First-principles data

Crystal; Symmetry; System; Method; Remark; Result; experimental value
LaYNb2O8; C2, monoclinic; neutral Va_Nb center (site 2 of 2), 24-atom supercell, elemental reference states; SevenNet-0 (machine-learned potential); -; defect formation enthalpy ΔHf 12.41 eV; -
ZrMoS4; P-6m2; P substituting for S (next to 3 Mo), 1 in 16; r2SCAN+D3(BJ); -; density of electronic states g(E) within roughly 0.4 eV on either side of the Fermi level 0.226 states/eV per atom; -
In2AlP2As; Cm; (010) surface, 8.2 Å film; PBE0@PBE; -; calculated bandgap energy 2.70 eV; -
indium (In); Im-3m, cubic; (110) slab, 5.4 Å thick film; RPBE; -; calculated bandgap energy 0.00 eV; bulk In (I4/mmm): band gap = 0 eV (a metal, no gap)
GeSiCSn; P3m1, trigonal; -3% biaxial strain in the (0001) plane, indexed on the ordered cell; r2SCAN; -; density of electronic states g(E) within roughly 0.4 eV on either side of the Fermi level 0.086 states/eV per atom; -
(11-20) CuPt-ordered In0.5Al0.5P surface; R3m, rhombohedral; 6.0 Å thick film; PBEsol; -; electron affinity χ 4.94 eV; -
SnGeBi2Sb2Te8; C2/m, monoclinic; -; LAK; doubtful: it includes the strain energy of another functional's geometry; ΔE_mix vs. C2/m GeBiSbTe4 and C2/m SnBiSbTe4 3.589 meV/atom; -
(11-20) ordered Ga0.25Al0.75N surface; P3m1, trigonal; 4.7 Å thick film; HSE06@PBE; -; calculated bandgap energy 3.04 eV; Ga0.25Al0.75N (alloy, wurtzite, P63mc): band gap = 5.25 eV (film, 300 K, deep-UV photoluminescence)
rubidium tetrafluoroborate (RbBF4); Cmcm, orthorhombic; neutral Va_Rb center, 36-atom supercell; PBEsol; -; "M_tot per cell 1 μB; maximum spin magnetic moment on a single atom 0.083 μB"; -
Na3SbO4; P-43n; P substituting for Sb, 1 in 4; PBE0@PBE; -; "calculated largest energy gap near the Fermi level 4.767 eV; calculated E_LUMO − E_HOMO 4.767 eV"; -
(110) chalcopyrite In0.5Ga0.5P surface; I-42d, tetragonal; 8.0 Å thick film; HSE06@PBE; -; valence band maximum below the vacuum level 5.69 eV; -
BaAg2S2; P-3m1; (11-20) surface, 8.6 Å film; PBEsol; -; electron affinity χ 2.97 eV; -
(001) beta-molybdenum monoboride surface; Cmcm, orthorhombic; 6.1 Å thick film; r2SCAN; -; work function 4.22 eV; -
beta-silicon nitride; P63/m, hexagonal; S_N center (site 1 of 2), 1 of 24 replaced; PBEsol; -; substitution energy E_sub 5.56 eV; -
Fe4Co; C2/m; -; PBEsol; doubtful; density of electronic states g(E) within roughly 0.2 eV on either side of the Fermi level 1.595 states/eV per atom; -
CaZnCu4O6; Pmm2, orthorhombic; -; PBE; -; "mass per unit volume 5.431 g/cc; average nearest-neighbour interatomic distance 1.957 angstrom; lattice parameter a 4.020 angstrom; unit-cell parameter b 10.09 angstrom; c 3.434 angstrom; mean nearest-neighbour (NN) distance of calcium for a coordination number of 6 2.411 angstrom"; -